{"compound": "tantalum niobium antimonide (TaNb₂Sb)", "space_group": "Ama2", "method": "LAK", "average volume per atom [Å³/atom]": 19.3}
{"compound": "hafnium zirconium selenide (Hf₂ZrSe₆)", "space_group": "C2/m", "method": "PBE+D3(BJ)", "average volume per atom [Å³/atom]": 24.3}
{"compound": "ordered Sn₀.₈Ge₀.₂Se₀.₂Te₀.₈", "space_group": "R3m", "method": "SevenNet-l3i5 (machine-learned potential)", "average volume per atom [Å³/atom]": 31.3}
{"compound": "CsRbSiBrI5", "space_group": "Imm2", "method": "PBEsol", "average volume per atom [Å³/atom]": 38.6}
{"compound": "ordered Mg₀.₅Cd₀.₂₅Zn₀.₂₅O", "space_group": "R3m", "method": "PBE", "average volume per atom [Å³/atom]": 10.7}
{"compound": "TaRu₃ intermetallic", "space_group": "Pm3̄m", "method": "PBEsol", "average volume per atom [Å³/atom]": 14.3}
{"compound": "β-cristobalite SiO₂", "space_group": "I4̄2d", "method": "rigid-ion Morse (force field)", "remark": "doubtful", "average volume per atom [Å³/atom]": 17.0, "lab value": "SiO2 (P3221): volume 12.55 Å³/atom (diffraction)"}
{"compound": "anatase HfO2", "space_group": "I41/amd", "method": "PBE", "average volume per atom [Å³/atom]": 14.0, "lab value": "HfO2 (P21/c): volume 11.53 Å³/atom (diffraction)"}